MACE-MPA-0 (machine-learned potential) run on AlScBi2O6 (P-6m2, No. 187) finished: Hill shear modulus = 43.69 GPa, E_Hill = 118.1 GPa, C11 = 165.0 GPa, C12 = 116.4 GPa, C13 = 106.7 GPa, C33 = 205.4 GPa
AM05 run on greenockite (CdS) (remark: without LO-TO splitting) finished: highest optical phonon frequency at Γ = 292 cm-1 [expt.: CdS (F-43m): highest zone-centre phonon = 246 cm⁻¹ (film, 4.1 nm, 100 K, in situ resonant Raman)]